Task: estimate the DFT-r2SCAN result for orthorhombic RhIr3 (Cmmm).
Answer: density 20.05 g/cm³, mean distance to the nearest neighbour 2.709 Å, lattice constant a 5.418 Å, lattice constant b 7.669 Å, lattice constant c 2.709 Å and mean distance from the Rh site to its 12 nearest neighbours 2.710 Å

Q: What does SevenNet-0 (machine-learned potential) give for orthorhombic InSnF5 (Immm)?
A: The energy of formation is -2.3 eV/atom.

Task: estimate the MACE-MPA-0 (machine-learned potential) result for rhombohedral Ag3AuSe2 (R-3c).
Answer: volume 23 Å³/atom
Experiment gives Ag3AuSe2 (I4132) a volume of 20.62 Å³/atom (diffraction).

Q: What does vdW-DF3-opt1 give for tetragonal SrMo2Si2C (P4/mmm) (+1.2% shear strain between [100] and [001])?
A: The calculated band gap is 0.0 eV.

Q: What does MS0 give for ScTi2RuN (I4/mcm)?
A: The energy of formation is -1.0 eV/atom.

Task: estimate the DFT-r2SCAN result for Hf4SiC2As (P-6m2).
Answer: density 11.15 g/cm³, mean distance to the nearest neighbour 2.417 Å, lattice constant a 3.360 Å, lattice constant c 12.81 Å and mean distance from the Hf site to its 3 nearest neighbours 2.306 Å

Q: What does DFT-PBEsol give for tetragonal SrAg2Te2 (I4/mmm)?
A: The calculated band gap is 0.4 eV.

Q: What does DFT-r2SCAN give for MnRu2Sb (Fm-3m)?
A: The energy of formation is -0.2 eV/atom.

Task: estimate the DFT-PBEsol result for monoclinic RbC2N2Br (C2/m).
Answer: calculated smallest direct gap 5.412 eV

Task: estimate the HLE17 result for tetragonal CaZnSiTe4 (I-4).
Answer: mean electron mass 1.95 m_e

Task: estimate the DFT-PBEsol result for Cd2YPO6 (R-3).
Answer: calculated smallest direct gap 2.026 eV

Task: estimate the DFT-PBEsol result for monoclinic Ag2CdGeTeSe3 (Cm).
Answer: volume 27 Å³/atom